{"compound": "B1 LaS", "method": "DFT-PBE", "length of lattice vector a [Å]": 5.878, "ρ [g cm⁻³]": 5.592, "average nearest-neighbor distance [Å]": 2.939, "shortest bond length from La to its first coordination sphere [Å]": 2.939, "maximum distance from La to its first-shell neighbors [Å]": 2.939, "experiment": "a = 5.788 Å (diffraction), density = 5660 kg/m³, or 5.66 g/cm³"}
{"compound": "GeSc2S4", "space_group": "I-4m2", "method": "DFT-PBE", "average electron effective mass [m0]": 0.48}
{"compound": "Sc₂InGaO₆", "space_group": "P6̄m2", "system": "P = 6 GPa", "method": "HSEsol", "calculated lowest direct bandgap [eV]": 4.401}
{"compound": "CdMg₄S₄Te", "space_group": "R3m", "method": "DFT-PBE", "length of lattice vector a [Å]": 4.157, "unit cell dimension c [Å]": 51.04, "ρ [g cm⁻³]": 3.036, "average nearest-neighbor distance [Å]": 2.515, "shortest bond length from Te to its first coordination sphere [Å]": 2.760, "maximum distance from Te to its first-shell neighbors [Å]": 2.817}
{"compound": "LiHfZr₂", "space_group": "Pmm2", "method": "TPSS", "mean density of states in a window of roughly ±0.2 eV centred on E_F [states/eV per atom]": 1.200}
{"compound": "MgCdZn₂S₄", "space_group": "Amm2", "method": "DFT-PBEsol", "calculated band-gap energy [eV]": 1.8}
{"compound": "TiCoNiSi₆", "space_group": "P3m1", "system": "P = 2.5 GPa", "method": "DFT-PBE", "average volume per atom [Å³ per atom]": 14}
{"compound": "Ti2CoPtSi2", "space_group": "P21/m", "system": "+3.6% uniaxial strain along [100]", "method": "DFT-PBEsol", "average volume per atom [Å³ per atom]": 14}
{"compound": "PbGe₃Si₂N₈", "space_group": "Pm", "system": "uniaxially strained by -2.4% along [010]", "method": "DFT-PBE", "maximum distance from Pb to its first-shell neighbors [Å]": 2.173, "mean strain normal to the load axis [%]": 0.414}
{"compound": "TiSiO₄", "space_group": "Cmmm", "system": "-0.75% equibiaxial strain in (001)", "method": "rigid-ion Morse (force field)", "average volume per atom [Å³ per atom]": 9}
{"compound": "ε-FeSi", "system": "-1% equibiaxial strain in (111)", "method": "DFT-PBEsol", "remark": "without LO-TO splitting", "highest-frequency Γ mode without LO–TO splitting [1/cm]": 494, "experiment": "unstrained FeSi (cubic, P213): highest zone-centre phonon = 466 cm⁻¹ (single crystal, 20 K, infrared reflectivity with Kramers-Kronig analysis)"}
{"compound": "Cd3HgTe4", "space_group": "Cm", "system": "-1.5% biaxial strain in the (010) plane", "method": "DFT-PBE", "calculated lowest direct bandgap [eV]": 0.332, "experiment": "Cd0.75Hg0.25Te (alloy, F-43m): optical gap = 1.15 eV (film, electrodeposited as x = 0.72, annealed at 300 C with Hg loss, optical absorption)"}